Crystal & Space group & Case & Theory & Remark & Result & lab value \\
\hline
AlGa3N2P2 & Cm, no. 8 & [010]–[100] shear strain: +0.75% & WC & - & DOS within ~0.2 eV of EF 0.087 states/eV per atom; E(ε) − E(0) 0.123 meV per atom; shear stress component 0.334 GPa & - \\
LiGeNO & Pca2_1, no. 29 & at the lattice parameters of LiSiNO & HSE06@PBE & - & theoretical direct gap Eg,dir 5.416 eV & - \\
Si5CGe4 & Imm2 & +1.5% biaxial strain in the (001) plane & DFT-LDA & - & average volume per atom 18 Å3/atom & - \\
PtRu & P-6m2, no. 187 & - & r2SCAN+SOC & - & DOS within ~0.2 eV of EF 1.286 states/eV per atom; mean Fermi speed 3.580 10⁵ m/s & - \\
HfZrNi6 & P-6m2 & -1.5% biaxial strain in the (10-10) plane, other dimensions held & GGA-PBEsol & - & average nearest-neighbor distance ⟨dNN⟩ 2.464 Å; minimum distance from Zr to its nearest neighbors 2.571 Å; longest Zr–X distance (X = first-shell neighbor) 2.628 Å & - \\
15R-SiC & R3m & - & GGA-PBEsol & - & theoretical direct gap Eg,dir 3.135 eV & SiC (3C, F-43m): smallest direct gap = 6.0 eV (298 K) \\
ZnCd3Te2Se2 & Amm2, no. 38 & - & GLLB-SC & - & CBM effective mass 0.09 m0 & - \\
TaVNbCN2 & Amm2 & -1.5% biaxial strain in the (010) plane & r²SCAN & - & longest Ta–X distance (X = first-shell neighbor) 2.167 Å; ε⊥ (normal to the (010) plane) 1.053 % & - \\
tin diselenide & - & 2D slab & r²SCAN & - & electron affinity χ 5.3 eV & - \\
SnHfZrPb3O9 & Pm, no. 6 & uniaxially strained by +1% along [100] & GGA-PBEsol & - & a-axis lattice constant 5.972 Å; cell length b 4.102 Å; c lattice constant 9.180 Å; ρ_calc 9.007 g/cm³; average nearest-neighbor distance ⟨dNN⟩ 2.101 Å; minimum distance from Hf to its nearest neighbors 1.989 Å & - \\
half-Heusler NiTiSi & - & uniaxially strained by +1.6% along [111], zero transverse strain & GW (G0W0@PBE) & - & theoretical direct gap Eg,dir 1.983 eV & - \\
CoFeO2 & P3m1, no. 156 & - & GGA-PBEsol & - & DOS within ~0.4 eV of EF 0.969 states/eV per atom; spin polarization ratio near the Fermi energy -78.74 %; maximum atom-resolved spin moment 3.485 Bohr magnetons & - \\
SrAu2 & P6/mmm & -1.5% biaxial strain in the (0001) plane & GGA-PBE & without LO-TO splitting & highest Γ-point phonon frequency 127 1/cm & - \\
BaSrAl8 & Cmmm & - & r²SCAN & doubtful: it includes the strain energy of another functional's geometry & E_f -0.3 eV/atom & - \\
L10 PdCo & - & - & WC & - & average volume per atom 13 Å3/atom & - \\
GaCu2ScO4 & P-3m1, no. 164 & - & GGA-PBEsol & - & bulk modulus B0 154 GPa & - \\
lead sesquioxide & Cmcm, no. 63 & - & PBE0@PBE & - & theoretical direct gap Eg,dir 2.539 eV & - \\
ZrSeS & P3m1, no. 156 & - & vdW-DF2 & - & hole effective mass (harmonic mean over directions) 0.358 m0 & - \\
cupric oxide & P4_2/mmc, no. 131 & - & GGA-PBEsol & without LO-TO splitting & highest Γ-point phonon frequency 543 1/cm & CuO (monoclinic (tenorite), C2/c): highest zone-centre phonon = 625 cm⁻¹ (powder, 300 K, Raman spectroscopy) \\
CdMgSSe & R3m, no. 160 & uniaxially strained by +2.4% along [0001] & vdW-DF & - & theoretical band gap 1.6 eV & - \\
CrSiTe3 & - & sheet, +1% biaxial strain in its plane & GGA-PBE & - & maximum atom-resolved spin moment 3.082 Bohr magnetons; E(ε) − E(0) 1.804 meV per atom; average in-plane stress (tensile positive) 0.727 N/m & - \\
Pd5CoSi2Ge & Pm & - & MACE-MPA-0 (machine-learned potential) & - & frequency of the lowest Γ-point optical mode (negative values denote imaginary frequencies) 74.89 1/cm & - \\
V2O5 & Pbam & at 10 GPa & GGA-PBEsol & - & average volume per atom 10 Å3/atom & V2O5 (Pmmn) at ambient pressure: volume = 12.80 Å³/atom (292 K, diffraction) \\
nickel(II) oxide & P4_2/mnm, no. 136 & - & MACE-MPA-0 (machine-learned potential) & - & average volume per atom 13 Å3/atom & NiO (Fm-3m): volume = 9.11 Å³/atom (diffraction) \\